Calculated properties

Calculations on Cu2ZnGeSTe3 (Cm) (-1.2% biaxial strain in the (001) plane) with r2SCAN meta-GGA yield an average volume per atom of 24.5 Å^3/atom.
With r2SCAN+rVV10, we obtain for In2B2N3As (P3m1) an average volume per atom of 13.3 Å^3/atom.
Calculations on La6GeTe3S2 (C2/m) (-1.2% uniaxial strain along [010]) with PET-OMat-S (machine-learned potential) yield an average volume per atom of 30.4 Å^3/atom.
With r2SCAN meta-GGA, we obtain for CoIrTi2 (R-3m) an average volume per atom of 14.2 Å^3/atom.
With PET-MAD-S 1.6 (machine-learned potential), we obtain for IrN2 (iridium pernitride) (P21/c) (-1.5% isotropic strain within the (100) plane) an average volume per atom of 9.0 Å^3/atom.
With PET-OMat-S (machine-learned potential), we obtain for Fe2CoMn3Ni2 (R3m) an average volume per atom of 10.8 Å^3/atom.
With DFT (PBEsol), we obtain for SnCu3O4 (Fmm2) an average volume per atom of 12.5 Å^3/atom.
Experimentally, C2H5NO2 (P1) at ambient pressure has a volume of 7.79 Å³/atom (290 K, diffraction). With HSE06+D3(BJ), we obtain for C2H5NO2 (P1) (at 4 GPa) an average volume per atom of 6.8 Å^3/atom.